DFT-r2SCAN gives hexagonal KHgAs (space group P63/mmc, no. 194) a formation energy of -0.46 eV per atom.
r²SCAN+rVV10 gives orthorhombic MnPa2O6 (space group Immm, no. 71) a volume of 12.4 Å³ per atom.
DFT-HSE06 predicts that monoclinic CoF3 (space group C2/c, no. 15) has a volume of 13.0 Å³ per atom. Experimentally, CoF3 (R-3c) has a volume of 12.09 Å³/atom (diffraction).
DFT-PBE gives Pd8As (space group Cmmm) a density of 10.77 g/cm³, an energy above competing phases of 9 meV/atom, a cohesive energy of 3.80 eV/atom and a states at Fermi level of 1.00 per eV per atom.
DFT-r2SCAN predicts that tetragonal TiNi8 (space group I4/mmm, no. 139) has a formation energy of -0.18 eV per atom.
DFT-r2SCAN gives LiFeO(SO4) (space group P-1) a net magnetic moment of 0.00 μB per atom.
a learned potential, on a structure that the potential relaxed and DFT didn't gives monoclinic MnPdH2F6 (space group P21/c, no. 14) a volume by a learned potential, on a structure that it relaxed and DFT didn't of 12.47 Å³ per atom, a formation energy by a learned potential, on a structure that it relaxed and DFT didn't of -1.874 eV per atom and an energy above rivals by a learned potential, on a structure that it relaxed and DFT didn't of 66 meV per atom.
DFT-r2SCAN predicts that antifluorite Be2C has a shear modulus of 242.7 GPa and a Young's modulus of 523 GPa. Measurements on it find a Young's modulus of 350 GPa (cubic, 293 K).
DFT-PBEsol gives monoclinic In(OH)3 (space group Cc, no. 9) a density of 4.64 g/cm³. Measurements on In(OH)3 (dzhalindite, Im-3) find a density of 4410 kg/m³.
r²SCAN+rVV10 predicts that orthorhombic LiF (space group Amm2, no. 38) has a formation energy of -3.14 eV per atom. Experimentally, LiF (Fm-3m) has a formation enthalpy of -147.45 kcal/mol (single crystal, 298.15 K).
DFT-r2SCAN gives monoclinic Pb2YOsO6 (space group C2/m, no. 12) a computed least direct gap of 1.04 eV.
DFT-r2SCAN gives Tb3GaO6 (space group Cmc21) (remark: 4f levels left out) a computed band gap of 4.30 eV.
r²SCAN+rVV10 gives rhombohedral KRuF6 (space group R-3m, no. 166) a volume of 14.3 Å³ per atom.
DFT-PBE gives orthorhombic Sr2ZnBi2 (space group Ibam, no. 72) a volume of 34.4 Å³ per atom.
DFT-r2SCAN gives orthorhombic Li3CaF5 (space group Cmcm, no. 63) a density of 2.88 g/cm³, an energy above competing phases of 41 meV/atom and a cohesive energy of 4.73 eV/atom.
DFT-HSE06 predicts that triclinic Br2O3 (space group P1, no. 1) has a computed band gap of 3.10 eV.
DFT-r2SCAN predicts that tetragonal BaMgCoIn4 (space group P4/mmm, no. 123) has a formation energy of -0.11 eV per atom.
DFT-r2SCAN gives tetragonal LiNiP (space group P4/nmm, no. 129) a density of 4.03 g/cm³, a cohesive energy of 3.86 eV/atom and a states at Fermi level of 0.65 per eV per atom.
r²SCAN+rVV10 gives CaCdSn (space group Pnma) a bulk modulus of 50 GPa.
r²SCAN+D4 predicts that rhombohedral SiCH6 (space group R3, no. 146) has a computed band gap of 6.96 eV.
DFT-HSE06 gives trigonal Cs2LaLuO4 (space group P-3m1, no. 164) a computed least direct gap of 4.27 eV.
r²SCAN, of the electrons alone, at long wavelengths predicts that rhombohedral Ba2CuO2Cl (space group R3m, no. 160) has a refractive index of 1.889 and a birefringence of 0.097.
r²SCAN+rVV10 predicts that monoclinic Na2CrBr4 (space group C2/m, no. 12) has a density of 3.59 g/cm³, an energy above competing phases of 18 meV/atom and a cohesive energy of 3.14 eV/atom.
DFT-r2SCAN predicts that orthorhombic PdSbO4 (space group Cmmm, no. 65) has a net magnetic moment of 0.00 μB per atom.
DFT-r2SCAN gives tetragonal NpCo2Si2 (space group I4/mmm, no. 139) a density of 9.27 g/cm³, an energy above competing phases of -66 meV/atom, a cohesive energy of 5.23 eV/atom and a states at Fermi level of 0.51 per eV per atom.
DFT-r2SCAN gives monoclinic Te4O11F2 (space group C2/c, no. 15) a volume of 11.6 Å³ per atom.
DFT-r2SCAN predicts that Sc2Pt3Si2 (space group Pbam) has a density of 10.82 g/cm³, an energy above competing phases of -35 meV/atom, a cohesive energy of 6.19 eV/atom and a states at Fermi level of 0.17 per eV per atom.
r²SCAN+rVV10 gives rhombohedral KCd4P3 (space group R-3m, no. 166) a net magnetic moment of 0.00 μB per atom.
DFT-r2SCAN predicts that hexagonal Ca6Sn2As (space group P-62m, no. 189) has a density of 3.35 g/cm³, an energy above competing phases of 94 meV/atom and a cohesive energy of 3.24 eV/atom.
DFT-HSE06 predicts that rhombohedral TlCaI3 (space group R3c, no. 161) has a computed least direct gap of 4.50 eV.
DFT-r2SCAN gives rhombohedral KCu3O2 (space group R-3m, no. 166) a volume of 16.4 Å³ per atom.
r²SCAN+rVV10 gives cubic FeSi (space group Pm-3m, no. 221) a net magnetic moment of 0.00 μB per atom. Experiment gives FeSi (phase not stated) a saturation moment per atom of 0.1 μB (5 K, disordered alloy, per Fe atom, magnetisation measurements).